First-principles data

In the lab, CaH2 (Pnma) shows a formation enthalpy of -186.2 kJ/mol (298 K). Calculations on cotunnite-type calcium hydride in No. 62 with PBEsol yield a formation energy of -0.63 eV per atom.

Calculations on Tl2Cu2SnS4 in No. 72 with HSEsol yield a formation energy of -0.40 eV per atom.

Experimentally, ZrNi (Cmcm) has a Debye temperature of 270 K (CrB type). With vdW-DF2, we obtain for B33 ZrNi a longitudinal speed of sound of 4.91 km/s, a transverse speed of sound of 2.17 km/s and a Debye temperature of 275 K.

Calculations on cesium tin iodide in No. 62 with HSE06 (remark: it relaxed far from the starting structure) yield a formation energy of -1.03 eV per atom.

In experiments on AgNbO3 (Pbcm), the volume is 12.15 Å³/atom (292 K, diffraction). With r²SCAN+D3, we obtain for orthorhombic silver niobate in No. 57 a volume of 12.1 Å³ per atom.

With HSE06, we obtain for cobalt bromide in No. 164 (based on the r2SCAN crystal structure) (remark: on the structure from r²SCAN, of the electrons alone, at long wavelengths) a refractive index of 1.96 and a birefringence of 0.255.

In the lab, K4Nb2S11 (Pca21) shows a volume of 25.87 Å³/atom (293 K, diffraction). Calculations on K4Nb2S11 in Pca21 with HSEsol yield a volume of 25.7 Å³ per atom.

Calculations on Fe2TiO4 in Imma with PBE yield a lattice constant a of 5.865 Å, a lattice constant b of 6.025 Å and a lattice constant c of 8.570 Å.

Calculations on sodium peroxide in No. 189 with r²SCANh yield a calculated least direct gap of 4.04 eV.

With LDA, we obtain for LaNiO2 in No. 123 a spin moment of Ni of 0.36 μB.

In experiments on BaO (Fm-3m), the shear modulus is 36.79 GPa (rock salt, 296 K, adiabatic, Hill average of single-crystal constants, ultrasonic pulse), the Poisson's ratio is 0.287 (rock salt, 296 K, adiabatic, Hill average of single-crystal constants, ultrasonic pulse), the C11 is 126.1 GPa (experimental value quoted from Madelung's handbook) and the C12 is 49 GPa. With vdW-DF2, we obtain for rock-salt barium oxide in No. 225 an isotropic shear modulus of 36.1 GPa, an isotropic Young's modulus of 91.7 GPa, an isotropic Poisson's ratio of 0.270, an elastic constant C11 of 115 GPa, an elastic constant C12 of 42.4 GPa and an elastic constant C13 of 42.4 GPa.

In the lab, ZnAl2O4 (Fd-3m) shows a bulk modulus of 207 GPa (spinel, single crystal, 298 K, adiabatic, Brillouin scattering). Calculations on gahnite (zinc aluminate) with PBE0 yield a bulk modulus of 212 GPa.

Experimentally, CdS (P63mc) has a formation enthalpy of -34.6 kcal/mol (291 K). Calculations on wurtzite cadmium sulphide with RPBE yield a formation energy of -0.65 eV per atom.

With PBE0, we obtain for BaV2O6·H2O in No. 19 an isotropic shear modulus of 16.6 GPa, an isotropic Young's modulus of 41.7 GPa, an isotropic Poisson's ratio of 0.258, an elastic constant C11 of 58.6 GPa, an elastic constant C12 of 24.2 GPa and an elastic constant C13 of 19.0 GPa.

Experiment gives CePO4 (P21/c) a bulk modulus of 121 GPa (polycrystal). With HSE06, we obtain for monazite cerium(III) phosphate a bulk modulus of 114 GPa.

Experiment gives LiZnN (F-43m) a volume of 9.67 Å³/atom (diffraction). Calculations on Nowotny–Juza lithium zinc nitride with r2SCAN yield a volume of 9.6 Å³ per atom.